Calculations on tetragonal InTe in I4/mcm (-0.8% biaxial strain in the (100) plane) with hybrid DFT (HSE06) yield a theoretical band gap of 0.29 eV. In experiments on unstrained InTe (I4/mcm), the band gap is 0.22 eV (polycrystal, optical absorption).